First-principles data

In₅NP₂As₂(0 1 0) (space group Cm), 6.1 Å film / HISS / ionisation energy: 5.8 eV
Pb₄SnSe₂Te₃(0 1 0) (space group Imm2), 12.6 Å film / r2SCAN / ionisation energy: 4.5 eV
ordered InP₀.₆Sb₀.₄(1 0 0) (space group C2), 19.4 Å film / r²SCAN+D3(BJ) / ionisation energy: 4.5 eV
ordered In₀.₂Ga₀.₈P(11-20) (space group R3m), 7.8 Å film / PBEsol / ionisation energy: 5.3 eV
tin(II) selenide (SnSe) (space group P2₁/m), ultrathin sheet, 2 layers / PBEsol (remark: doubtful: the cells may differ in a second way, such as a distortion that only some of them made, so their differences needn't come from the stated change) / ionisation energy: 4.5 eV; vs observed: SnSe (orthorhombic (GeS-type, Pnma)): ionisation energy 4.92 eV ((100) face, XPS secondary cut-off)
MgCdZnSe₃(0 1 0) (space group Imm2), 8.3 Å film / HISS / ionisation energy: 6.8 eV
Ge₃SSeTe(0 1 0) (space group Cm), 4.0 Å film / r²SCAN+rVV10 / ionisation energy: 5.1 eV
ordered InP₀.₅Sb₀.₅(1 0 0) (space group C2), 17.5 Å film / HSE06 / ionisation energy: 5.1 eV
Ca2HgI4 (space group R-3m), sheet, 1 layer / rVV10 / ionisation energy: 6.2 eV
tetragonal yttrium orthoniobate(0 0 1), 5.4 Å film / r²SCAN+D3(BJ) / ionisation energy: 7.6 eV
ordered Cd₀.₅Hg₀.₅S, thin (100)-oriented layer, about 10 Å thick ({110} on the underlying cubic axes) / TASK / ionisation energy: 5.9 eV
FrCdI3 (space group C2/m), (001) surface, 12.2 Å film / HSE06 / ionisation energy: 6.6 eV
BaPdO₃(0 1 0) (space group C2/m), 8.4 Å film / r2SCAN / ionisation energy: 5.2 eV
KZnP(11-20) (space group P6₃/mmc), 10.1 Å film / rVV10 / ionisation energy: 4.1 eV
BaCuCrAs₂(1 0 0) (space group I-4m2), 4.1 Å film / HISS / ionisation energy: 4.8 eV
ordered Sb₂S₁.₅Se₁.₅ (space group Pmc2₁), ultrathin sheet, 2 layers / rev-vdW-DF2 (remark: doubtful) / ionisation energy: 5.4 eV
RhTeCl, neutral Rh vacancy in a sheet, 36-atom cell / r2SCAN (remark: doubtful) / ionisation energy: 5.7 eV
ordered Mg₀.₂₅Hg₀.₅Zn₀.₂₅S(11-20) (space group R3m), 8.0 Å film / HSE06 / ionisation energy: 6.5 eV
Ga₂NAs(11-20) (space group R3m), 5.4 Å film / WC / ionisation energy: 4.9 eV
zircon-type holmium orthoarsenate(1 1 0), 5.0 Å film / PBEsol / ionisation energy: 6.8 eV
orthorhombic zinc germanium dinitride(0 1 0), 9.6 Å film / HSE06 / ionisation energy: 6.8 eV
AuAsTe (space group Pca2₁), ultrathin sheet, 2 layers / optB88-vdW / ionisation energy: 4.8 eV
Ag₅F₄Br(1 0 0) (space group I4/m), 7.8 Å film / PBEsol (remark: doubtful: the cells may differ in a second way, such as a distortion that only some of them made, so their differences needn't come from the stated change) / ionisation energy: 5.5 eV
LaSeO₃F(0 0 1) (space group P2₁/m), 13.4 Å film / HSE06 / ionisation energy: 6.2 eV
Hf₂SnS₅Se, neutral Hf vacancy (next to 6 S) in a sheet, 27-atom cell / PBEsol (remark: doubtful) / ionisation energy: 6.1 eV
FrLiPo (space group P4/nmm), (100) surface, 15.4 Å film / HLE17 / ionisation energy: 4.4 eV
K4ThO4 (space group C2/m), (010) surface, 3.7 Å film / r²SCAN+D3(BJ) / ionisation energy: 2.5 eV
CsGaCl3 (space group P-1), (010) surface, 13.3 Å film / r2SCAN / ionisation energy: 6.1 eV
Sn4GeTe5 (space group R-3m), (11-20) surface, 6.6 Å film / LDA (remark: doubtful: the cells may differ in a second way, such as a distortion that only some of them made, so their differences needn't come from the stated change) / ionisation energy: 4.7 eV
Si₂CGe(0 1 0) (space group Cm), 6.6 Å film / HSE06 (remark: doubtful: this k-mesh is coarse for a metal) / ionisation energy: 5.1 eV
Ti₂N₂O(0 1 0) (space group Cmc2₁), 6.0 Å film / r2SCAN / ionisation energy: 5.0 eV
CuBO₂(1 1 0) (space group I-42d), 15.2 Å film / HSE06 / ionisation energy: 5.8 eV